orthorhombic Sr$_{2}$ZnO$_{3}$ (Pnma, #62), under biaxial strain of -1% in the (100) plane by rigid-ion Morse (force field) → atomic volume 14.6 Å3/atom
trigonal In$_{2}$Bi$_{2}$S$_{5}$ (P-3m1, #164) by vdW-DF-C09 → atomic volume 24.1 Å3/atom
orthorhombic WP$_{2}$, under biaxial strain of -1% in the (100) plane by GGA-PBEsol → atomic volume 14.3 Å3/atom [expt.: unstrained WP2 (Cmc21): volume 14.64 Å³/atom (diffraction)]
cubic TiRhCuAl (F-43m, #216) by GGA-PBEsol → bulk modulus K 179 GPa
orthorhombic Sc$_{4}$CuRuAg$_{4}$ (Cmmm, #65) by GGA-PBEsol → atomic volume 17.3 Å3/atom
La2CdPbO4Br2 (Amm2) by r²SCAN → static relative permittivity 16.2
Mg3BN3 (P4/mmm), at 15 GPa by r²SCAN (remark: without LO-TO splitting) → highest phonon wavenumber at q = 0 (without LO–TO splitting) 1855 cm-1
trigonal SrMgZn$_{2}$Ge$_{2}$ (P-3m1, #164), under biaxial strain of -1.6% in the (0001) plane by GGA-PBEsol → wavenumber of the lowest-lying optical phonon at the Brillouin zone centre (negative if imaginary) 44.20 cm-1
rhombohedral HfV$_{3}$S$_{6}$ (R-3, #148) by HSE03 → C$_{33}$ 111.9 GPa, C$_{44}$ 32.51 GPa, max. Γ phonon freq. (computed cell) 431.0 cm-1, Poisson's ratio from the Hill-averaged bulk and shear moduli 0.218, longitudinal wave speed c$_{L}$ in a polycrystal 4.314 km/s, speed of sound (shear waves, polycrystal) 2.591 km/s
tetragonal AuPd (I4$_{1}$/amd, #141) by r²SCAN → c-axis resistivity scaling figure of merit (ρ$_{0λ}$) 17.17 10⁻¹⁶ Ω m²
tetragonal Mo$_{5}$Ru (P4/mmm, #123), at the lattice parameters of Ta$_{5}$Ru by HSE03 → electronic density of states near the Fermi level (within about 0.2 eV) 0.837 states/eV per atom
orthorhombic Ca$_{2}$Pt$_{5}$AuAl$_{4}$ (Cmmm, #65), uniaxial strain ∥ [001]: +1.5%, transverse dimensions constant by WC (remark: doubtful) → electronic density of states near the Fermi level (within about 0.4 eV) 0.323 states/eV per atom, strain energy 3.450 meV atom⁻¹
orthorhombic TaMo$_{2}$N (Cmmm, #65) by MS1 → electronic density of states near the Fermi level (within about 0.2 eV) 0.580 states/eV per atom, average electron speed at the Fermi level 4.391 10⁵ m/s
rhombohedral Ga$_{7}$P$_{5}$As$_{2}$ (R3m, #160), at the lattice parameters of Al$_{7}$P$_{5}$As$_{2}$ by DD-r2SCANH → calculated smallest direct gap 1.984 eV
rhombohedral ordered Mg$_{0.25}$Cd$_{0.25}$Zn$_{0.5}$S (R3m, #160) by GGA-PBEsol → calculated smallest direct gap 1.602 eV
As₂OSeS (P1, #1), (010) in-plane biaxial strain of -1.6% by r2SCAN+D3(BJ) (remark: without LO-TO splitting) → highest phonon wavenumber at q = 0 (without LO–TO splitting) 739 cm-1
W3S8O (Cmmm), at 8 GPa by HSE06 → calculated band-gap energy 0.00 eV
tetragonal AgCuIn (I4mm, #107), under biaxial strain of -4.5% in the (100) plane by GGA-PBEsol → atomic volume 16.4 Å3/atom
tetragonal Cu$_{2}$CdTiS$_{4}$ (I-42m, #121), -1.5% axial strain in the [100] direction by r²SCAN (remark: without LO-TO splitting) → highest phonon wavenumber at q = 0 (without LO–TO splitting) 413 cm-1
monoclinic Hf$_{2}$ZrTi$_{3}$Al$_{6}$ (C2/m, #12) by HSE06 → atomic volume 17.5 Å3/atom
β-TeO$_{3}$, under biaxial strain of -4.5% in the (11-20) plane by MACE-MPA-0 (machine-learned potential) → atomic volume 11.3 Å3/atom [expt.: unstrained TeO3 (R-3c): volume 11.27 Å³/atom (diffraction)]
tetragonal LaHgSbO (P4/nmm, #129) by r²SCAN (remark: without LO-TO splitting) → highest phonon wavenumber at q = 0 (without LO–TO splitting) 351 cm-1
tetragonal ZnInGa (P4/nmm, #129) by GGA-PBEsol → electronic density of states near the Fermi level (within about 0.2 eV) 0.380 states/eV per atom
tetragonal ordered Mg$_{0.5}$Hg$_{0.5}$SiP$_{2}$ (I-4, #82) by GGA-PBEsol (remark: doubtful) → directional harmonic mean hole mass ⟨1/m$_{h}$*⟩⁻¹ 0.373 m_0
trigonal Ta$_{5}$NbCN$_{2}$ (P3m1, #156) by GGA-PBEsol → G$_{VRH}$ 134.5 GPa, VRH-averaged elastic modulus E 347.1 GPa, C$_{11}$ 466.1 GPa, C$_{12}$ 149.9 GPa, C$_{13}$ 194.4 GPa, C$_{33}$ 473.5 GPa
trigonal BaSr$_{2}$ZnSi$_{2}$O$_{8}$ (P-3m1, #164), under biaxial strain of -1.5% in the (11-20) plane by r²SCAN → length of lattice vector a 5.461 Å, c lattice constant 6.924 Å, mass density 5.150 g cm⁻³, ⟨d$_{NN}$⟩ 1.836 Å, d$_{min}$(O–first shell) 1.593 Å, longest O bond length in the first coordination shell 1.641 Å
Ge2Sn4SiC (Amm2), +1.6% uniaxial strain along [100], other dimensions held by LDA → electronic density of states near the Fermi level (within about 0.2 eV) 0.164 states/eV per atom, strain energy 2.148 meV atom⁻¹, uniaxial stress (+ tensile, − compressive) 1.779 GPa
tetragonal Cu$_{2}$Co$_{2}$PtNi (P4/mmm, #123), under biaxial strain of +0.5% in the (001) plane by SevenNet-l3i5 (machine-learned potential) (remark: without LO-TO splitting) → highest phonon wavenumber at q = 0 (without LO–TO splitting) 305 cm-1
orthorhombic Ca$_{3}$SnF$_{2}$ (Cmcm, #63) by PET-MAD-S 1.6 (machine-learned potential) → bulk modulus K 41 GPa
monoclinic Hf$_{2}$SnSSe$_{5}$ (Cm, #8), +1% axial strain in the [010] direction by rVV10 (remark: without LO-TO splitting) → highest phonon wavenumber at q = 0 (without LO–TO splitting) 281 cm-1
cubic ordered Mn$_{3}$In$_{0.5}$Ga$_{0.5}$C (Fm-3m, #225), +1% axial strain in the [001] direction by AM05 → net spin moment 1.59 Bohr magnetons per atom
orthorhombic LaSc$_{3}$InN$_{5}$ (Imm2, #44) by r²SCAN → atomic volume 13.2 Å3/atom